First-principles data

Within r2SCAN, Pb2Sn2SeS3 (space group Cmmm, No. 65) is found to have a volume of 26 Å³/atom.
Within PBEsol, Zn2CdO3 (space group Cmc21, No. 36) is found to have a volume of 13 Å³/atom.
Within PET-OMat-S (machine-learned potential), Pd9SnPb2 (space group P-3m1, No. 164) is found to have a volume of 17 Å³/atom.
Within r2SCAN, BaRh2Sn (space group P63/mmc, No. 194) is found to have a volume of 25 Å³/atom.
Within r2SCAN, Hf2ZrO (space group Cc) (+1% biaxial strain in the (001) plane) is found to have a volume of 18 Å³/atom.
Within MACE-MPA-0 (machine-learned potential), Ta3Nb4Co6 (space group R-3m) (+0.75% biaxial strain in the (0001) plane) is found to have a volume of 15 Å³/atom.
Sn2TiPtSe8 (space group P2/m, No. 10) (under 2 GPa) was studied in rev-vdW-DF2, where its volume equals 23 Å³/atom.
Within BLYP, β′-TaRu (under 12 GPa) is found to have a volume of 16 Å³/atom. Measurements on TaRu (P4/mmm) at ambient pressure find a volume of 15.79 Å³/atom (diffraction).
NbZrW2C4 (space group P2/m, No. 10) was studied in HSE06, where its volume equals 11 Å³/atom.
Within HSE06, Zn2Hg2SSe3 (space group R3m, No. 160) is found to have a volume of 25 Å³/atom.
CaIrO3-type Fe2O3 ((001) biaxial strain, ε = -2.4%) was studied in r2SCAN, where its volume equals 9 Å³/atom. Experimentally, unstrained Fe2O3 (R-3c) has a volume of 10.09 Å³/atom (diffraction).
Within PBEsol, ZrCu2Pb (space group P63/mmc, No. 194) is found to have a volume of 17 Å³/atom.
TaMoAsP (space group Imm2, No. 44) (under uniaxial strain of +1.5% in the [100] direction) was studied in PBEsol, where its volume equals 16 Å³/atom.
Ag2CdZn3Ga2S8 (space group P1, No. 1) (under uniaxial strain of +3% in the [010] direction) was studied in r2SCAN, where its volume equals 21 Å³/atom.
Within PBEsol, La2Ni3 (space group Cmce, No. 64) (under uniaxial strain of +1% in the [001] direction) is found to have a volume of 18 Å³/atom. As measured, unstrained La2Ni3 (Cmce) has a volume of 19.68 Å³/atom (diffraction).
SnS2 (space group Fd-3m, No. 227) was studied in PBEsol+D3(BJ), where its volume equals 22 Å³/atom.
Within WC, Cu2TiS2Te (space group Imm2) is found to have a volume of 21 Å³/atom.
MnRu2PtNi4 (space group P4/mmm, No. 123) was studied in r2SCAN (remark: doubtful), where its volume equals 13 Å³/atom.
Within r2SCAN, La2Cu2Au3 (space group C2/m, No. 12) (under 2 GPa) is found to have a volume of 20 Å³/atom.
Within WC, Cu2SiTe3 (space group Imm2, No. 44) (under 2 GPa) is found to have a volume of 25 Å³/atom.
Cu5Al4 (space group I4/mmm) (-2% uniaxial strain along [100]) was studied in MACE-MPA-0 (machine-learned potential), where its volume equals 13 Å³/atom.
Within PBEsol, LiAc2OsSe6 (space group Fm-3m) is found to have a volume of 23 Å³/atom.
Within SevenNet-0 (machine-learned potential), Be3HgZn3Se7 (space group R3m) is found to have a volume of 22 Å³/atom.
Zr2Nb2C3 (space group C2/m, No. 12) was studied in PET-OMat-S (machine-learned potential), where its volume equals 14 Å³/atom.
Mg2GeSiP4 (space group I-4, No. 82) was studied in r2SCAN, where its volume equals 21 Å³/atom.
Within PET-OMat-S (machine-learned potential), Ti8Fe6IrRh (space group I4/mmm, No. 139) is found to have a volume of 13 Å³/atom.
Within r2SCAN, CuAgBiF8 (space group Cm, No. 8) is found to have a volume of 15 Å³/atom.
SnTe2 (space group P21/c, No. 14) was studied in rev-vdW-DF2, where its volume equals 35 Å³/atom.
Cu2GeSe3 (space group Fdd2, No. 43) (under 4 GPa) was studied in PET-OMat-S (machine-learned potential), where its volume equals 21 Å³/atom. As measured, Cu2GeSe3 (Cc) at ambient pressure has a volume of 21.48 Å³/atom (293 K, diffraction).
Cs3RhO4 (space group I4/mmm, No. 139) was studied in r2SCAN, where its volume equals 23 Å³/atom.
Within MACE-MPA-0 (machine-learned potential), LiYbSn (space group P-6m2) is found to have a volume of 25 Å³/atom.
CaNS3 (space group R-3, No. 148) was studied in rev-vdW-DF2, where its volume equals 19 Å³/atom.